First-principles data

Formula; Symmetry; System; Method; Remark; Result; observed
cubic Li₂ScBi; Fm3̄m; wavelength: 300, thickness: 10; PBEsol, for the best-conducting or the mean polarisation; above a zero of ε1 at 2.28 eV that is too damped to count; lowest plasmon resonance energy (max-conductivity or avg. polarization) 13.25 eV; -
hexagonal ZnTiO₃; -; -; r2SCAN; -; "crystal density 5.20 g cm⁻³; decomposition energy ΔE_d (compound minus competing phases) 9 meV per atom; cohesive energy 5.59 eV atom⁻¹"; density = 5.12 g/cm³ (298 K)
orthorhombic Li₂GeO₃; Cmc2₁; -; r2SCAN; -; formation energy per atom -2.13 eV atom⁻¹; -
hexagonal NaBaBi; P6₃/mmc; -; r2SCAN+rVV10; -; volume per atom 36.0 Å^3/atom; NaBaBi (P-62m): volume = 36.16 Å³/atom (diffraction)
tetragonal PrBi₂AuO₄; P4/mmm; -; r2SCAN; -; "crystal density 9.60 g cm⁻³; decomposition energy ΔE_d (compound minus competing phases) 82 meV per atom"; -
monoclinic GeP; C2/m; -; r2SCAN+rVV10; -; formation energy per atom -0.02 eV atom⁻¹; formation enthalpy = -24.3 kJ/mol (give or take 0.016, relative to white phosphorus, at 298 K, from the dissociation pressure)
tetragonal ordered Ge₀.₅Si₀.₅O₂; I4₁md; -; r2SCAN; -; formation energy per atom -2.32 eV atom⁻¹; -
LuIr2BeB; P4/mmm; -; r2SCAN; -; "crystal density 13.49 g cm⁻³; decomposition energy ΔE_d (compound minus competing phases) 27 meV per atom; cohesive energy 6.46 eV atom⁻¹; density of states at the Fermi level 0.25 per eV per atom"; -